Task: estimate the PBE result for a (100)-oriented TeSe surface [C2, monoclinic] (d$_{slab}$ = 5.6 Å).
Answer: electron affinity χ 5.38 eV

Q: What does LDA give for a (100)-oriented ordered Ga$_{0.5}$Al$_{0.5}$N surface [Pmn2$_1$, orthorhombic] (d$_{slab}$ = 9.5 Å)?
A: The electron affinity χ is 3.86 eV.

Task: estimate the r²SCANh result for a (11$\bar{2}$0)-oriented HgSnCO surface [R3m, rhombohedral] (d$_{slab}$ = 14.5 Å).
Answer: electron affinity χ 4.92 eV

Q: What does HSE06 give for a neutral Hf-on-Ti antisite in a sheet of Hf$_2$TiS$_6$ (cell size N$_{atoms}$ = 36)?
A: The electron affinity χ is 5.18 eV.

Q: What does LAK give for a two-dimensional crystal of SnPtS$_2$TeSe?
A: The electron affinity χ is 4.54 eV.

Q: What does PW91 give for a (0001)-oriented α-quartz SiO$_2$ surface [P3$_1$21, trigonal] (d$_{slab}$ = 9.1 Å)?
A: The electron affinity χ is 4.79 eV.
Experimentally, SiO2 (phase not stated) has an electron affinity of 0.9 eV.

Task: estimate the PBE0@PBE result for a sheet of MoWTe4 [C2/m] (1 layer).
Answer: electron affinity χ 3.11 eV

Task: estimate the PBE result for a (010)-oriented Ta$_2$O$_5$ surface [Cmmm, orthorhombic] (d$_{slab}$ = 13.0 Å).
Answer: electron affinity χ 4.48 eV
Measurements on Ta2O5 (phase not stated) find an electron affinity of 3.3 eV.

Task: estimate the HSE03 result for a two-dimensional crystal of MoS$_2$.
Answer: electron affinity χ 4.06 eV

Q: What does HSE06@PBE give for a (110)-oriented KInS$_2$ surface [I$\bar{4}$2d, tetragonal] (d$_{slab}$ = 10.1 Å)?
A: The electron affinity χ is 2.83 eV.

Q: What does HSE06@PBE give for the (010) surface of BiSeI [Pnma] (6.3 Å film)?
A: The electron affinity χ is 3.90 eV.
Measurements on BiSeI (Pnma) find an electron affinity of 4.1 eV (film, UPS ionisation energy minus the measured optical gap).

Q: What does PBEsol give for the (11-20) surface of In2PSb [P3m1] (4.4 Å film)?
A: The electron affinity χ is 3.70 eV.